Simulation summary

Task: estimate the DFT (PBEsol) result for Mg4La3Sr (space group P4/mmm, tetragonal).
Answer: mean atomic volume 31.0 Å³ per atom

Q: What does r2SCAN meta-GGA give for Ti2Si (space group I4/mcm)?
A: The mean atomic volume is 15.4 Å³ per atom.

When unstrained AgAlSe2 (I-42d) is measured, the volume is 23.83 Å³/atom (diffraction).
Task: estimate the DFT (PBEsol) result for chalcopyrite silver aluminum selenide (+1% biaxial strain in the (001) plane).
Answer: mean atomic volume 24.2 Å³ per atom

Task: estimate the r2SCAN meta-GGA result for Al3In4NAs6 (space group R3m, rhombohedral) (+4.5% biaxial strain in the (0001) plane).
Answer: mean atomic volume 25.7 Å³ per atom

Q: What does DFT (PBEsol) give for Os2Sb2TeS (space group P-1, triclinic) (-1.2% uniaxial strain along [010])?
A: The mean atomic volume is 20.2 Å³ per atom.

Q: What does DFT (PBEsol) give for AlGa2N2P (space group Imm2, orthorhombic)?
A: The mean atomic volume is 13.7 Å³ per atom.

Q: What does r2SCAN meta-GGA give for FeSeO (space group P2_1/c, monoclinic) (at 5 GPa)?
A: The mean atomic volume is 11.6 Å³ per atom.

When Na2CO3 (C2/m) is measured, the volume is 11.56 Å³/atom (295 K, diffraction).
Q: What does BEEF-vdW give for hexagonal sodium carbonate?
A: The mean atomic volume is 12.7 Å³ per atom.

Q: What does DFT (PBEsol) give for AlInTe2 (space group Cm, monoclinic) (-1.5% uniaxial strain along [100])?
A: The mean atomic volume is 29.3 Å³ per atom.

Q: What does HSE06 hybrid DFT give for Ca2GeS4 (space group P2_1/m, monoclinic)?
A: The mean atomic volume is 23.1 Å³ per atom.

Experimentally, unstrained Sr2Zn2As3 (C2/m) has a volume of 23.86 Å³/atom (173 K, diffraction).
Task: estimate the PET-OMAD-S (machine-learned potential) result for Sr2Zn2As3 (space group C2/m) (-2.4% biaxial strain in the (001) plane).
Answer: mean atomic volume 22.6 Å³ per atom

Q: What does vdW-DF2 give for SiC2N4 (space group Pn-3m) (+1% biaxial strain in the (001) plane)?
A: The mean atomic volume is 21.3 Å³ per atom.

Task: estimate the SevenNet-0 (machine-learned potential) result for Fe11Si (space group Cmmm, orthorhombic) (at 3 GPa).
Answer: mean atomic volume 11.3 Å³ per atom

Task: estimate the r2SCAN meta-GGA result for Ge3Sn4 (space group P-3m1, trigonal).
Answer: mean atomic volume 24.7 Å³ per atom

Task: estimate the r2SCAN meta-GGA result for RbSbF4 (space group C2, monoclinic).
Answer: mean atomic volume 19.3 Å³ per atom

Task: estimate the PET-OMAD-S (machine-learned potential) result for In2Ni4Au3 (space group C2/m, monoclinic) (+2% biaxial strain in the (001) plane).
Answer: mean atomic volume 14.8 Å³ per atom

Task: estimate the r2SCAN meta-GGA result for CsLiTeBr4Cl2 (space group C2) (at 8 GPa).
Answer: mean atomic volume 25.4 Å³ per atom

Task: estimate the optB86b-vdW result for CrV7 (space group I4/mmm, tetragonal).
Answer: mean atomic volume 12.9 Å³ per atom

Task: estimate the OFR2 result for Al2B5N4P3 (space group Imm2, orthorhombic).
Answer: mean atomic volume 9.7 Å³ per atom

Task: estimate the HSE06 hybrid DFT result for CoV2Ti (space group Immm, orthorhombic).
Answer: mean atomic volume 12.9 Å³ per atom

Q: What does r²SCAN+D3(BJ) give for Ag2LiPCl6 (space group R3, rhombohedral)?
A: The mean atomic volume is 31.4 Å³ per atom.

Task: estimate the TM result for PtCo2Nb (space group Fm-3m, cubic).
Answer: mean atomic volume 13.4 Å³ per atom

Task: estimate the DFT (PBEsol) result for Al4InN2P3 (space group R3m, rhombohedral) (+1% biaxial strain in the (0001) plane).
Answer: mean atomic volume 17.4 Å³ per atom

Q: What does PET-OMAD-S (machine-learned potential) give for Sc8AsP3Se4 (space group R-3m, rhombohedral)?
A: The mean atomic volume is 19.1 Å³ per atom.